Computed values

Calculations on CdMgSSe (P3m1) with DFT (PBEsol) (remark: without LO-TO splitting) yield a highest-frequency Γ mode without LO–TO splitting of 372 cm-1.
Calculations on tetragonal NaH₂N (P4̄2₁m) (-1% biaxial strain in the (001) plane) with rVV10 yield a mean atomic volume of 9.7 Å3/atom. In experiments on unstrained NaH2N (Fddd), the volume is 11.79 Å³/atom (diffraction).
With DFT (PBEsol), we obtain for rhombohedral ZnIn₂TiO₆ (R3) (-4.5% uniaxial strain along [0001]) a lowest optical phonon frequency at Γ (imaginary shown as negative) of 118.8 cm-1, a mean electronic dielectric constant ε_∞ of 5.585, a n_avg (long-wavelength limit, mean over directions) of 2.363 and a linear birefringence (e-ray index minus o-ray index) of -0.174.
Calculations on In3GaN4 (P-4m2) with HSE06 hybrid DFT yield a computed E_gap of 0.90 eV.
Calculations on tetragonal Fe₄HfSi₃ (P4/mmm) with r2SCAN-L yield a computed E_gap of 0.00 eV.
Calculations on LiNi2Si (Fm-3m) with r2SCAN+rVV10 yield an E_form of -0.50 eV atom⁻¹.
With DFT (PBEsol), we obtain for scheelite-type SrMoO₄ (+0.75% biaxial strain in the (001) plane) a mean atomic volume of 14.5 Å3/atom. When unstrained SrMoO4 (I41/a) is measured, the volume is 14.59 Å³/atom (diffraction).
With HSE06+D3(BJ), we obtain for monoclinic In₂Si₂TeS₅ (Cm) a B_0 of 39 GPa.
Calculations on ZrC2 (P6/mmm) (on the lattice of ZrB2) with r2SCAN meta-GGA yield an electronic DOS in a window of about ±0.2 eV centered on the Fermi energy of 0.312 states/eV per atom and a mean magnitude of the group velocity on the Fermi surface of 8.372 10⁵ m/s.
Calculations on cubic HfTa₃C₄ (Pm3̄m) with DFT (PBEsol) yield a ρ(300 K) of 15.6 μΩ cm.
With r2SCAN meta-GGA, we obtain for trigonal Zn₂STe (P3m1) (+2.4% biaxial strain in the (11-20) plane, other dimensions held) a lowest optical phonon frequency at Γ (imaginary shown as negative) of 30.34 cm-1.
With HSE06 hybrid DFT, we obtain for monoclinic Mg₃HfTi₂N₆ (C2/m) an E_form of -1.46 eV atom⁻¹.
Calculations on orthorhombic Hf₂PbGeO₈ (Cmm2) with PET-OMat-S (machine-learned potential) yield a mean atomic volume of 12.4 Å3/atom.
Calculations on monoclinic Cs₂KRbPt₂C₄ (Cm) (-2% biaxial strain in the (010) plane) with HSE06 hybrid DFT yield a lattice parameter a of 13.89 Å, a b of 5.623 Å, a c-axis length of 9.397 Å, a ρ_calc of 5.090 g/cc, an average nearest-neighbor distance ⟨d_NN⟩ of 2.163 Å and a shortest Rb–neighbor distance in the first coordination shell of 3.258 Å.
Calculations on orthorhombic Ta₂Nb₂CN₃ (Pmm2) with r2SCAN meta-GGA yield a lattice parameter a of 2.871 Å, a b of 2.974 Å, a c-axis length of 10.28 Å, a ρ_calc of 11.39 g/cc and an average nearest-neighbor distance ⟨d_NN⟩ of 2.231 Å.
Calculations on trigonal Mg₃Zn₅S₅Se₃ (P3m1) with GAM yield a harmonic mean of the directional hole effective masses of 0.460 m₀.
Calculations on TaNb3As4 (C2) with DFT-LDA yield a mean atomic volume of 16.9 Å3/atom.
With PET-MAD-S 1.6 (machine-learned potential), we obtain for YCuTeS (Cm) a mean atomic volume of 24.1 Å3/atom.
With mBJ, we obtain for Ba3Sc2O6 (I4/mmm) a computed minimum vertical band gap of 4.009 eV.
With DFT-LDA, we obtain for AlB2-type ScB₂ (+3% uniaxial strain along [0001]) an electronic DOS in a window of about ±0.2 eV centered on the Fermi energy of 0.331 states/eV per atom, a mean magnitude of the group velocity on the Fermi surface of 5.889 10⁵ m/s, a strain energy E_s of 9.885 meV atom⁻¹ and a σ_uniaxial (tensile > 0) of 10.77 GPa.
With DFT (PBEsol), we obtain for Ti2ZnSn (P4/mmm) an electronic DOS in a window of about ±0.2 eV centered on the Fermi energy of 0.771 states/eV per atom, a mean magnitude of the group velocity on the Fermi surface of 3.577 10⁵ m/s, an isotropic shear modulus μ (Hill approximation) of 67.89 GPa, an E_Hill of 171.4 GPa, an elastic stiffness coefficient c11 of 175.3 GPa and an elastic stiffness coefficient c12 of 87.47 GPa.
Calculations on trigonal Hg₄SiGe₃Te₄ (P3m1) (-2.25% biaxial strain in the (0001) plane) with DFT-LDA (remark: doubtful) yield a strain energy E_s of 5.308 meV atom⁻¹.
Calculations on tetragonal ZrIn₂Ga (P4/mmm) with r2SCAN meta-GGA yield a ρ_calc of 7.843 g/cc, an average nearest-neighbor distance ⟨d_NN⟩ of 2.968 Å, a lattice parameter a of 4.197 Å, a c-axis length of 4.693 Å and an In-site bond length averaged over the 12 nearest neighbours of 3.088 Å.
Calculations on monoclinic MgCdHgSnO₄ (Cm) with DFT-LDA (remark: doubtful: it includes the strain energy of another functional's geometry) yield an E_form of -1.52 eV atom⁻¹.